Q: What does LDA give for a neutral vacancy on the Si sublattice (V_Si) in orthorhombic silicon diselenide (biaxially strained by +1.5% in the (100) plane, supercell of 36 atoms, selenium-rich) (remark: doubtful: it includes the strain energy of another functional's geometry)?
A: The formation energy is 2.60 eV.

Task: estimate the PBEsol result for the (100) surface of Sr2CN2Cl2 in C2/m (9.5 Å film).
Answer: calculated band gap 3.50 eV

Task: estimate the HSEsol result for Bi2Sb2Se3Te3 in Pm.
Answer: calculated min. direct gap 0.554 eV

Q: What does GFN1-xTB (tight binding) give for Ga incorporated on the Nb sublattice (Ga_Nb) in NbSi3C4 in P3m1 (1 out of 4)?
A: The DOS within ~0.4 eV of E_F is 0.310 states/eV per atom.

Task: estimate the SevenNet-l3i5+D3(BJ) (machine-learned potential) result for a neutral H interstitial defect (H_i) in BaCuB2O5 in C2 (27-site supercell, all Δμ = 0 relative to the elemental phases).
Answer: formation energy -0.64 eV

Q: What does SevenNet-l3i5 (machine-learned potential) give for CaHfO2F2 in R3m (remark: without LO-TO splitting)?
A: The highest optical phonon frequency at Γ is 656 1/cm.

Experiment gives TlInS2 (P63/mmc) a = 3.81, c = 14.91 Å (diffraction).
Q: What does PBEsol give for thallium indium disulfide-III?
A: The a-axis length is 3.826 Å, the cell parameter along the c axis is 14.64 Å, the crystal density is 6.860 g/cm^3, the ⟨d_NN⟩ is 2.761 Å and the separation of the closest pair of atoms is 2.637 Å.

Task: estimate the vdW-DF-cx result for a neutral vacancy on the N sublattice (V_N) (next to 2 Al and 4 Sc) in ordered Sc0.75Al0.25N in Pm-3m (32-atom host supercell) (remark: doubtful).
Answer: net magnetic moment of the simulation cell (spin only) 0.169 μ_B and maximum spin magnetic moment on a single atom 0.015 μ_B

Q: What does PBEsol give for a 2D form of HfSnSe4?
A: The workfunction is 5.81 eV.

Task: estimate the r2SCAN result for HfMo2Si6 in C222.
Answer: volume 14.2 Å³ per atom

Task: estimate the PBEsol result for ordered GeS0.25Se0.25Te0.5 in Pm.
Answer: a-axis length 4.145 Å, unit cell dimension b 4.016 Å and cell parameter along the c axis 11.48 Å

Task: estimate the PBEsol result for neutral antisite Sc on the Cd sublattice (Sc_Cd) in CdSc2O4 in Fd-3m (28-site supercell, all Δμ = 0 relative to the elemental phases).
Answer: formation energy -3.65 eV

Q: What does MACE-MPA-0+D3(BJ) (machine-learned potential) give for ordered SnS1.5Se0.5 in R-3m?
A: The bulk elastic modulus is 48 GPa.

Experiment gives bulk GaPO4 (P3121) a band gap of 7.1 eV.
Task: estimate the HSE06@PBE result for the alpha-cristobalite gallium orthophosphate (110) surface (film thickness 5.0 Å).
Answer: calculated min. direct gap 6.415 eV

Q: What does PBE give for ordered Mg0.5Hg0.5S in R3m?
A: The a-axis length is 4.146 Å, the cell parameter along the c axis is 20.10 Å, the crystal density is 4.812 g/cm^3, the ⟨d_NN⟩ is 2.501 Å and the separation of the closest pair of atoms is 2.468 Å.

Task: estimate the SevenNet-0 (machine-learned potential) result for the orthorhombic calcium manganate (100) surface (film thickness 5.3 Å) (remark: not the ground state).
Answer: specific surface energy 0.87 J m-2

Q: What does Tersoff (force field) give for the CSi2 (100) surface in Imm2 (film thickness 8.0 Å)?
A: The specific surface energy is 1.63 J m-2.

Q: What does LDA give for ordered AlP0.5As0.5 in R3m?
A: The direction-averaged hole mass m_h (harmonic mean) is 0.291 m₀.

Task: estimate the PBE result for a neutral vacancy on the N sublattice (V_N) (next to 3 Si) in ordered Ge1.5Si1.5N4 in R3 (28-site supercell, all Δμ = 0 relative to the elemental phases) (remark: doubtful: it includes the strain energy of another functional's geometry).
Answer: formation energy 5.09 eV

In experiments on Fe (bcc, Im-3m), the work function is 4.81 eV (single crystal, (111) face, photoemission).
Task: estimate the PBE result for the (111) facet of Fe (iron) in Fm-3m (film thickness 3.9 Å).
Answer: workfunction 5.09 eV

Q: What does PBE give for P incorporated on the Se sublattice (P_Se) in Cd3S2Se in I-4m2 (1 out of 5) (remark: doubtful: the moment doesn't fit the electron count, so bands are partly filled on this k-mesh)?
A: The net magnetic moment of the simulation cell (spin only) is 0.852 μ_B and the maximum spin magnetic moment on a single atom is 0.191 μ_B.

Q: What does AM05 give for PdNi7Ge4Si4 in Pm?
A: The DOS within ~0.4 eV of E_F is 0.315 states/eV per atom.

In experiments on MgSiO3 (enstatite, Pbca), the band gap is 8.8 eV (300 K, normal-incidence specular reflectance).
Q: What does HSE06@PBE give for MgSiO3 in C2/m?
A: The calculated min. direct gap is 6.616 eV.

Q: What does LDA give for the PtSTe (11-20) surface in P3m1 (film thickness 5.8 Å)?
A: The calculated band gap is 0.00 eV.

Task: estimate the PBE+D3 result for ordered In0.4Ga0.4Al0.2P in Cm.
Answer: calculated maximum gap around the Fermi energy 1.582 eV and calculated HOMO-LUMO energy gap ΔE_HL 1.582 eV

Task: estimate the PBEsol result for the Ga2NP (100) surface in Pmn2_1 (film thickness 3.5 Å).
Answer: EA 3.06 eV

Task: estimate the r2SCAN result for a neutral In-on-Ga antisite in InGaO3 in R3c (40-atom cell).
Answer: mean radial displacement of the defect's first coordination shell (positive outward) 0.116 Å and maximum atomic displacement in the host lattice 0.147 Å

Q: What does SevenNet-0 (machine-learned potential) give for a neutral B interstitial defect (B_i) in α-gallium (32-site supercell, all Δμ = 0 relative to the elemental phases) (remark: doubtful: it relaxed to a cell whose proportions differ from the given one's by over 8%)?
A: The formation energy is 1.81 eV.

Task: estimate the PBE0@PBE result for the Sr2F3Cl (11-20) surface in R3m (film thickness 8.3 Å).
Answer: E_vac − E_VBM 7.99 eV

Q: What does r2SCAN give for the SnSSe (110) surface in I4_1md (film thickness 5.3 Å) (remark: doubtful: it includes the strain energy of another functional's geometry)?
A: The specific surface energy is 0.32 J m-2.

Q: What does PBEsol give for a film, in (110) orientation, of NiFe (≈9-Å-thick layer, film plane {100} in the underlying cubic frame, outermost Fe exchanged for Cu)?
A: The workfunction is 4.81 eV.

Task: estimate the PBE result for the MnZnOTe (11-20) surface in P3m1 (film thickness 7.8 Å).
Answer: maximum spin magnetic moment on a single atom 4.396 μ_B